DFT results

HfGe2 (C2/m) by DFT-r2SCAN -> net magnetic moment μ 0.00 μB per atom
Mg6Zn5In2Sb2O18F2 (I-4) by DFT-HSE06 -> theoretical lowest direct bandgap 3.16 eV
In15B2As15S62F2 (P1) by r2SCAN+rVV10 -> enthalpy of formation -0.35 eV/atom
LiCa2Ge3 (Pnnm) by DFT-PBEsol -> ρ_calc 3.88 g/cm³, density of states at the Fermi energy 0.18 per eV per atom
TlIn7N8 (P3m1) by r2SCAN+rVV10 -> mean atomic volume 15.7 Å3/atom
Sc2Ti6N7 (Fm-3m) by DFT-r2SCAN -> mean atomic volume 10.6 Å3/atom
Na4Al3HSi3O14 (Cc) by DFT-r2SCAN -> theoretical bandgap 3.71 eV
Ba15Sc16Ir4O45 (C2/m), gap: HSE06 by the Bethe-Salpeter equation (on r2SCAN's bands) -> BSE binding energy of the lowest singlet exciton 1.094 eV, energy of the lowest singlet exciton relative to the lowest triplet 336.8 meV
TiCoNiAl (F-43m) by DFT-r2SCAN -> net magnetic moment μ 0.50 μB per atom
WSi2N4 (R3m) by DFT-HSE06 -> theoretical lowest direct bandgap 3.01 eV, theoretical band gap including spin-orbit coupling 2.58 eV
Zn2GaTaN4 (Pbca) by DFT-r2SCAN -> net magnetic moment μ 0.00 μB per atom
LiCu2PS4 (Pmn2_1) by DFT-r2SCAN -> ρ_calc 3.40 g/cm³, energy above the convex hull of competing phases -7 meV atom⁻¹, cohesion energy 3.69 eV/atom
Cs8Fe8SnSi15O48 (P1) by r2SCAN+U -> mean atomic volume 16.8 Å3/atom
Cs2AgVS4 (Fddd) by DFT-r2SCAN -> mean atomic volume 31.6 Å3/atom [measured: volume = 30.87 Å³/atom (diffraction)]
Ta4Zn2C3 (P-3m1) by DFT-r2SCAN -> Wulff-averaged surface energy 1.25 J/m², Wulff area fraction of the main facet family 50 %, flatness of the Wulff polyhedron 2.39, equilibrium crystal shape (ECS) elongation 1, formation energy of a 5 nm nanoparticle -0.320 eV/atom
Rh2TaIn (I4/mmm) by DFT-r2SCAN -> ρ_calc 13.05 g/cm³, energy above the convex hull of competing phases -5 meV atom⁻¹, cohesion energy 5.85 eV/atom, density of states at the Fermi energy 0.42 per eV per atom
Ti9GeO20 (I-4) by r2SCAN+U -> shear elastic modulus 65 GPa, modulus of elasticity 176 GPa
BeZnSn2As4 (I-4) by DFT-r2SCAN -> net magnetic moment μ 0.00 μB per atom
chalcopyrite BeSnAs2 by DFT-r2SCAN -> ρ_calc 5.18 g/cm³, energy above the convex hull of competing phases -73 meV atom⁻¹, cohesion energy 3.45 eV/atom
Y3Ge2Te (Pmmn) by DFT-r2SCAN -> enthalpy of formation -1.17 eV/atom
MgBeHfS4 (Pnma) by DFT-HSE06 -> theoretical lowest direct bandgap 2.50 eV, theoretical band gap including spin-orbit coupling 2.40 eV
Zn2SnSiN4 (Pna2_1), Al on the Si site (AlSi) by the study of a defect (r2SCAN+rVV10, against HSE06's band edges, with one trapped carrier's self-interaction removed) -> defect formation energy (DFE) with EF at the center of the band gap, under defect-favoring growth conditions 0.88 eV
Mg2Ni2Ta2O9 (P-3c1) by DFT-HSE06 (remark: the magnetic order is undecided) -> net magnetic moment μ 0.00 μB per atom
double perovskite La2MgZrO6(100) slab by DFT-r2SCAN -> surface energy σ 1.31 J/m²
Ca14Ti13H2O39 (Pm) by DFT-r2SCAN -> net magnetic moment μ 0.00 μB per atom
CeCu4Ag(111) slab (F-43m) by DFT-r2SCAN (remark: on the Cu side of (111), nearest to Ce and Cu) -> dissociative chemisorption energy of CH4 with fragments on neighbouring sites at the r²SCAN level 0.41 eV
NaY2BiS2(01-12) slab (P-3m1) by DFT-r2SCAN -> ionization energy 3.46 eV
Zr8Nb8SnSb7 (P4mm) by DFT-r2SCAN -> average energy of a set of vacancies 1.80 eV
BeZnSi2As4 (I-4) by DFT-r2SCAN -> shear elastic modulus 56 GPa, modulus of elasticity 135 GPa
NaIr2B2 (I4/mmm) by DFT-r2SCAN -> net magnetic moment μ 0.00 μB per atom
Sc6AsS5 (C2/m) by DFT-r2SCAN -> net magnetic moment μ 0.00 μB per atom
CoRu3(10-10) slab (P6_3/mmc) by DFT-r2SCAN -> work function Φ 4.85 eV